DFT results

According to hybrid DFT (HSE06), ScZr2Au3Al3 [Amm2] (-1% biaxial strain in the (001) plane) has an atomic volume of 18.3 Å3/atom.
At the DFT (r2SCAN) level, vanadium selenide (V5Se4) [I4/m] (P = 8 GPa) shows an atomic volume of 15.0 Å3/atom.
According to hybrid DFT (HSE06), Zn3Al2S5Se [R3] ((0001) plane strained biaxially by +1%) has an atomic volume of 21.8 Å3/atom.
At the DFT-PBEsol level, magnesium zinc oxide (MgZn4O5) [Immm] shows an atomic volume of 9.7 Å3/atom.
In experiments on C12H7NO3 (P-1) at ambient pressure, the volume is 10.20 Å³/atom (293 K, diffraction). According to r2SCAN+D3(BJ), C12H7NO3 [P-1] (at 1 GPa) has an atomic volume of 9.1 Å3/atom.
At the DFT (LDA) level, cesium lead fluoride (Cs2PbF6) [Fm-3m] shows an atomic volume of 19.6 Å3/atom.
According to DFT-PBEsol, the Ca-Co-Pt-Ga compound CaCoPt2Ga4 [R-3m] has an atomic volume of 16.5 Å3/atom.
According to DFT-PBEsol, calcium magnesium platinum germanide (Ca2MgPt4Ge3) [P-4m2] has an atomic volume of 18.6 Å3/atom.